DFT results

Q: What does GLLB-SC give for Ruddlesden-Popper ZrSr2O4 [I4/mmm] (remark: doubtful)?
A: The conduction-band effective mass is 0.64 m_0.

Task: estimate the DFT (LDA) result for Mo2W3Ta [Amm2].
Answer: average DOS within approximately ±0.2 eV of the Fermi level 0.456 states/eV per atom

Task: estimate the DFT-PBE result for AlB2-type HfB2 [P6/mmm] (+3% uniaxial strain along [0001]).
Answer: average DOS within approximately ±0.2 eV of the Fermi level 0.096 states/eV per atom, E(ε) − E(0) 10.50 meV per atom and axial stress under uniaxial loading (tensile positive) 11.45 GPa

Task: estimate the LAK result for MnIr [P4/mmm] (under uniaxial strain of +1.5% in the [110] direction) (remark: doubtful).
Answer: net magnetic moment μ 1.54 μ_B/atom

Q: What does r2SCAN+D3(BJ) give for Bi8Se3Te [P3m1]?
A: The average DOS within approximately ±0.4 eV of the Fermi level is 0.463 states/eV per atom.

Task: estimate the DFT-PBEsol result for a 2D sheet of ordered In0.5Ga0.5Se (strained +4% along both in-plane axes).
Answer: EA 4.85 eV

Q: What does DFT-PBEsol give for Cd3MgS2Se2 [Cm]?
A: The volume is 25.9 A^3/atom.

Q: What does PBE+D3(BJ) give for tetragonal bismuthyl chloride (under uniaxial strain of +2% in the [001] direction)?
A: The mean transverse normal strain is -0.329 %.

Q: What does DFT-r2SCAN give for TiMoN2 [P-3m1]?
A: The average DOS within approximately ±0.4 eV of the Fermi level is 0.381 states/eV per atom.

Task: estimate the DFT-PBE result for Zr2HfN3 [I4/mmm].
Answer: volume 12.0 A^3/atom

Task: estimate the DFT-PBEsol result for WTiSi4 [Cmme].
Answer: formation energy per atom -0.49 eV/atom

Task: estimate the DFT-PBEsol result for L12 Ni3Mn [Pm-3m].
Answer: net magnetic moment μ 1.13 μ_B/atom
Measurements on Ni3Mn (Pm-3m) find a saturation moment per atom of 1.1 μB (Cu3Au(L1_2) type, ordered, extrapolated to 0 K, highest reported value).

Q: What does DFT-PBEsol give for PbIn3 [Cmmm] (using the In3Ga cell parameters)?
A: The average DOS within approximately ±0.2 eV of the Fermi level is 0.415 states/eV per atom and the ⟨vF⟩ is 11.46 10⁵ m/s.

Q: What does GFN1-xTB (tight binding) give for 2H-tungsten(IV) selenide [P6_3/mmc]?
A: The elastic tensor component C13 is 11.90 GPa, the elastic tensor component C33 is 77.27 GPa, the elastic tensor component C44 is 17.54 GPa and the VRH Poisson's ratio is 0.207.
In the lab, WSe2 (2H, P63/mmc) shows a C33 of 52.1 GPa (few layers, 300 K, Raman spectroscopy with linear chain analysis) and a C44 of 18.6 GPa (few layers, 300 K, Raman spectroscopy with linear chain analysis).

Q: What does DFT-PBEsol give for tantalum monophosphide [P-6m2]?
A: The volume is 15.5 A^3/atom.

Q: What does GFN1-xTB (tight binding) give for TaSi4C5 [P3m1]?
A: The elastic tensor component C33 is 381.0 GPa and the elastic tensor component C44 is 68.70 GPa.